Computed values

Formula, Symmetry, System, Method, Remark, Result, experimental value
Sr2Ag2PSb, P-6m2, -, r2SCAN, -, density of states within about 0.2 eV of the Fermi level 0.013 states/eV per atom, -
WO2, Pbcn, -, HSE06, -, calculated band gap 0.00 eV, -
Cr3Ir, Pm-3m, -, LDA, -, density of states within about 0.2 eV of the Fermi level 1.242 states/eV per atom; mean Fermi velocity 4.225 10⁵ m/s; shear modulus (Hill average) 129.9 GPa; Young's modulus (Hill average) 345.3 GPa; elastic constant C11 446.0 GPa; elastic constant C12 281.8 GPa, -
GaB5P6, P3m1, +1.5% biaxial strain in the (10-10) plane, MS-B86bl, -, density of states within about 0.4 eV of the Fermi level 0.072 states/eV per atom, -
cadmium nitride, P-3m1, -, HSE12s, -, calculated band gap 0.00 eV, -
CaPtInSn, Cmc2_1, P = 2 GPa, PET-MAD-S 1.6 (machine-learned potential), -, shear modulus (Hill average) 36.52 GPa; Young's modulus (Hill average) 94.14 GPa; Poisson's ratio (Hill average) 0.289; longitudinal speed of sound in a polycrystal 3.740 km/s; transverse speed of sound in a polycrystal 2.038 km/s; elastic Debye temperature 241.1 K, -
8H-zinc sulfide, -, +1.2% isotropic strain within the (11-20) plane, MACE-MPA-0 (machine-learned potential), -, volume 20.5 Å³ per atom, "unstrained ZnS (8-layer polytype, P63mc): volume 19.71 Å³/atom (diffraction)"
LaZnAg3Si2, Amm2, -, vdW-DF-C09, doubtful: it includes the strain energy of another functional's geometry, formation energy -0.35 eV per atom, -
SbNi2GaO6, R3, -, HSE06, -, electron effective mass 0.32 electron masses, -
BaMg5Cd2, Immm, -, MACE-MPA-0 (machine-learned potential), -, bulk modulus 29 GPa, -
tungsten carbide, I4_1/amd, -, r2SCAN, -, density of states within about 0.2 eV of the Fermi level 0.416 states/eV per atom, -
TaNb2WTe8, P-6m2, -, r2SCAN+rVV10, -, density 8.024 g/cm³; mean distance to the nearest neighbour 2.782 Å; lattice constant a 3.651 Å; lattice constant c 28.17 Å; mean distance from the Te site to its 3 nearest neighbours 2.782 Å, -